- Sr2CaO3 in P-3m1, N substituting for O (next to 3 Ca and 3 Sr), under -2.4% of biaxial strain in the (0001) plane ({111} on the underlying cubic axes), 16.7% N: PBE lattice constant a 3.508 Å, lattice constant c 9.103 Å, mean distance from the doped site to its 6 nearest neighbours 2.594 Å, change in volume per atom 1.784 %
- tetragonal Ni in I4/mmm: MACE-MPA-0 (machine-learned potential) volume 10.9 Å³/atom; vs experiment: Ni (Fm-3m): volume = 10.94 Å³/atom (diffraction)